{"compound": "LiPO2H2", "space_group": "C2/m, monoclinic", "method": "PBE+D4", "V/N [Å^3/atom]": 12.4, "experiment": "volume 12.86 Å³/atom (293 K, diffraction)"}
{"compound": "NiZnN2Cl2", "space_group": "Amm2", "method": "rev-vdW-DF2", "V/N [Å^3/atom]": 15.2}
{"compound": "Nb3ZrN4", "space_group": "R-3m, rhombohedral", "system": "P = 2 GPa", "method": "PBE", "V/N [Å^3/atom]": 11.0}
{"compound": "hcp nickel", "method": "PBE", "V/N [Å^3/atom]": 10.9, "experiment": "Ni (Fm-3m): volume 10.94 Å³/atom (293 K, diffraction)"}
{"compound": "Na3Sb", "space_group": "Pmm2", "system": "at 1 GPa", "method": "PBEsol", "V/N [Å^3/atom]": 26.4, "experiment": "Na3Sb (P63/mmc) at ambient pressure: volume 29.48 Å³/atom (diffraction)"}
{"compound": "HgCd3S4", "space_group": "P3m1, trigonal", "system": "under uniaxial strain of -2% in the [11-20] direction", "method": "PBEsol", "V/N [Å^3/atom]": 24.8}
{"compound": "AgTi2", "space_group": "I4/mmm, tetragonal", "system": "under uniaxial strain of -1.5% in the [110] direction", "method": "EAM (force field)", "V/N [Å^3/atom]": 17.9}
{"compound": "ScGa3O6", "space_group": "R-3, rhombohedral", "system": "R-3 ordering, 50% unlike pairs", "method": "GFN1-xTB (tight binding)", "V/N [Å^3/atom]": 10.0}
{"compound": "half-Heusler zirconium nickel tin", "space_group": "F-43m, cubic", "method": "MACE-MPA-0+D3(BJ) (machine-learned potential)", "V/N [Å^3/atom]": 18.8, "experiment": "volume 19.04 Å³/atom (diffraction)"}
{"compound": "CdHgSSe", "space_group": "Pmm2", "method": "r²SCAN+rVV10", "V/N [Å^3/atom]": 27.1}
{"compound": "Pb4Pt", "space_group": "Ccce, orthorhombic", "method": "rev-vdW-DF2", "V/N [Å^3/atom]": 29.5, "experiment": "Pb4Pt (P4/nbm): volume 26.55 Å³/atom (diffraction)"}
{"compound": "PbGeSSe", "space_group": "Pm, monoclinic", "system": "(001)-plane biaxial strain: +1.2%", "method": "rev-vdW-DF2", "V/N [Å^3/atom]": 25.6}